Computed values

crystal; space group; functional; remark; result; observed
rhombohedral C2CoNa2O6; No. 148; r2SCAN+rVV10; -; "maximum on-site magnetic moment 2.58 μ_B; magnetisation μ0M 0.00 T; E(lowest non-FM order) − E(FM) -9 meV per magnetic atom"; -
2H-NbS2; P63/mmc; r2SCAN+rVV10; -; "maximum on-site magnetic moment 0.42 μ_B; magnetisation μ0M 0.00 T; E(lowest non-FM order) − E(FM) -6 meV per magnetic atom"; -
hexagonal BFe4Tb; No. 191; r²SCAN; 4f moments left out; "maximum on-site magnetic moment 2.79 μ_B; magnetisation μ0M 1.24 T; modulus of the electron spin polarization P(EF) 11 %; E(lowest non-FM order) − E(FM) 25 meV per magnetic atom"; -
monoclinic C5Ca4FeNi2; No. 12; r2SCAN+rVV10; -; "maximum on-site magnetic moment 2.41 μ_B; magnetisation μ0M 0.00 T; E(lowest non-FM order) − E(FM) -224 meV per magnetic atom"; -
K2EuWO4(PO4); Ibca; r²SCAN; the magnetic order is undecided; "maximum on-site magnetic moment 5.96 μ_B; magnetisation μ0M 0.33 T; E(lowest non-FM order) − E(FM) 0.0 meV per magnetic atom"; -
tetragonal Ni2Si3U; No. 139; r²SCAN; -; "maximum on-site magnetic moment 1.98 μ_B; magnetisation μ0M 0.00 T; modulus of the electron spin polarization P(EF) 0.00 %; E(lowest non-FM order) − E(FM) -38 meV per magnetic atom"; -
tetragonal Al3MgNi12; No. 123; r²SCAN; -; "maximum on-site magnetic moment 0.48 μ_B; magnetisation μ0M 0.26 T; modulus of the electron spin polarization P(EF) 60 %; E(lowest non-FM order) − E(FM) 18 meV per magnetic atom"; -
tetragonal NbO6RuSr2; No. 127; r²SCAN; the magnetic order is undecided; "maximum on-site magnetic moment 0.70 μ_B; magnetisation μ0M 0.11 T; modulus of the electron spin polarization P(EF) 83 %; E(lowest non-FM order) − E(FM) 0.0 meV per magnetic atom"; -
Zn8OsTa7O28; P1; r²SCAN; the magnetic order is undecided; "maximum on-site magnetic moment 1.27 μ_B; magnetisation μ0M 0.06 T; E(lowest non-FM order) − E(FM) -1 meV per magnetic atom"; -
cubic ytterbium dititanate; No. 227; r²SCAN; the magnetic order is undecided; "maximum on-site magnetic moment 0.90 μ_B; magnetisation μ0M 0.19 T; E(lowest non-FM order) − E(FM) 1 meV per magnetic atom"; ordered moment = 0.95 μB (for Yb, at 0.06 K, by neutron diffraction, on a powder)
Fe7Ni3; P4/mmm; r²SCAN; -; "maximum on-site magnetic moment 2.93 μ_B; magnetisation μ0M 2.17 T; modulus of the electron spin polarization P(EF) 62 %; E(lowest non-FM order) − E(FM) 27 meV per magnetic atom"; Fe0.7Ni0.3 (alloy): saturation moment per atom = 2.272 μB (2 K, mean moment, mainly bcc with minor fcc before annealing)
rhombohedral MgO2V; No. 166; HSE; -; "maximum on-site magnetic moment 2.17 μ_B; magnetisation μ0M 0.00 T; E(lowest non-FM order) − E(FM) -271 meV per magnetic atom"; -
triclinic P16ReSb16Sn16Zn15; No. 1; r2SCAN+rVV10; the magnetic order is undecided; "maximum on-site magnetic moment 0.07 μ_B; magnetisation μ0M 0.00 T; modulus of the electron spin polarization P(EF) 10 %"; -
fct iron platinum; -; r²SCAN; -; "maximum on-site magnetic moment 3.29 μ_B; magnetisation μ0M 1.49 T; modulus of the electron spin polarization P(EF) 56 %; E(lowest non-FM order) − E(FM) 24 meV per magnetic atom"; ordered moment = 2.8 μB (for Fe, by neutron diffraction, on a bulk sample), net moment = 1.7 μB/atom
tetragonal Fe3Ni4; No. 139; r²SCAN; -; "maximum on-site magnetic moment 3.10 μ_B; magnetisation μ0M 1.70 T; modulus of the electron spin polarization P(EF) 62 %; E(lowest non-FM order) − E(FM) 8 meV per magnetic atom"; -
triclinic Mg4Al3Os(HPO4)4(PO4)4·8H2O; No. 1; r²SCAN; the magnetic order is undecided; "maximum on-site magnetic moment 0.51 μ_B; magnetisation μ0M 0.02 T; E(lowest non-FM order) − E(FM) 0.0 meV per magnetic atom"; -